Computed values

Sr2MgMn2Bi2O2 [I4/mmm] by r2SCAN → atomic volume 20.7 Å³ per atom
hexagonal DyPt3B2 [P6/mmm, no. 191] by PBE → atomic volume 14.2 Å³ per atom
BaCd2 [Fd-3m] by r2SCAN → atomic volume 30.5 Å³ per atom
Hf<sub>3</sub>In intermetallic [#223] by r2SCAN → atomic volume 21.6 Å³ per atom
potassium sodium niobium oxide (KNa<sub>2</sub>NbO<sub>4</sub>) [#7] by r2SCAN → atomic volume 17.6 Å³ per atom
chromium oxide (CrO<sub>3</sub>) [#129] by r²SCAN+rVV10 → atomic volume 13.0 Å³ per atom [expt.: CrO3 (Ama2): volume = 14.71 Å³/atom (diffraction)]
radium osmium oxide (RaOs<sub>2</sub>O<sub>6</sub>) [#92] by r2SCAN → atomic volume 14.2 Å³ per atom
iron telluride (FeTe<sub>2</sub>) [#205] by r2SCAN → atomic volume 24.7 Å³ per atom [expt.: FeTe2 (Pnnm): volume = 21.44 Å³/atom (diffraction)]
zinc vanadium oxide (ZnV<sub>2</sub>O<sub>6</sub>) [#98], NSP calculation by r²SCAN+U → atomic volume 35.4 Å³ per atom [expt.: ZnV2O6 (C2): volume = 11.07 Å³/atom (diffraction)]
lead zinc tungsten oxide (Pb<sub>2</sub>ZnWO<sub>6</sub>) [#8] by r²SCAN+rVV10 → atomic volume 13.2 Å³ per atom
PbSbO<sub>2</sub>I [#123] by r2SCAN → atomic volume 21.6 Å³ per atom
KFePdF6 [F-43m] by r²SCAN+U → atomic volume 15.1 Å³ per atom
Li<sub>5</sub>PSe [#123] by r2SCAN → atomic volume 15.2 Å³ per atom
strontium beryllium silicide (SrBeSi) [#187] by r2SCAN → atomic volume 21.6 Å³ per atom
sodium aluminum sulfide (NaAlS<sub>2</sub>) [#96] by r2SCAN → atomic volume 22.2 Å³ per atom
Hf<sub>3</sub>Co intermetallic [#121] by r2SCAN → atomic volume 18.8 Å³ per atom
lithium aluminum sulfide (Li<sub>3</sub>AlS<sub>3</sub>) [#36] by r²SCAN+rVV10 → atomic volume 17.9 Å³ per atom
MnFe<sub>2</sub>GeO<sub>6</sub> [#148] by r²SCAN+U → atomic volume 10.3 Å³ per atom
sodium calcium scandium oxide (NaCaScO<sub>3</sub>) [#12] by r2SCAN → atomic volume 12.1 Å³ per atom
RbKTe2 [P-62m] by r2SCAN → atomic volume 45.8 Å³ per atom
ordered Cs<sub>0.75</sub>Rb<sub>0.25</sub> [#166] by r²SCAN+rVV10 → atomic volume 111.3 Å³ per atom
titanium iron silicide (TiFeSi) [#189] by r2SCAN → atomic volume 13.2 Å³ per atom [expt.: TiFeSi (Ima2): volume = 13.23 Å³/atom (diffraction)]
copper tantalum oxide (CuTaO<sub>3</sub>) [#167] by r2SCAN → atomic volume 11.0 Å³ per atom
pyrochlore TlTaO<sub>3</sub> by r2SCAN → atomic volume 15.2 Å³ per atom